First-principles data

DFT (LDA) gives a neutral N vacancy (site 4 of 4) in α-Ge₃N₄ (28-atom simulation cell, N-rich chemical potentials) (remark: doubtful: it includes the strain energy of another functional's geometry) a formation energy of 3.76 eV.

DFT-PBEsol gives SnSSe (P1, triclinic) a volume of 29.0 Å³ per atom.

SevenNet-0+D3(BJ) (machine-learned potential) gives the (11-20) surface of AlGaIn₂O₆ (R-3, rhombohedral) (film thickness 10.5 Å) a surface energy of 1.08 J/m².

rigid-ion Morse (force field) predicts that the (10-10) surface of ZnBaO₂ (P3₁21, trigonal) (film thickness 17.0 Å) has a surface energy of 1.13 J/m².

DFT-PBEsol predicts that InTlS₂-II has a volume of 23.3 Å³ per atom. Experimentally, InTlS2 (R-3m) has a volume of 23.39 Å³/atom (diffraction).

DFT-PBEsol gives Ga substituting for Sn (site 1 of 2) in Sn3GeO8 (Immm) (1 in 6) a substitution energy of 1.51 eV.

PBEsol+D3(BJ) gives a free-standing 2D crystal of Ge₂CO₂ (I-4m2, tetragonal) (3-layer) (remark: doubtful) a hole mass (harmonic mean over directions) of 0.515 m_e.

DFT-PBEsol predicts that P substituting for O (4-fold site) in InAlO3 (P63/mmc) (1 in 18) has a substitution energy of 7.17 eV.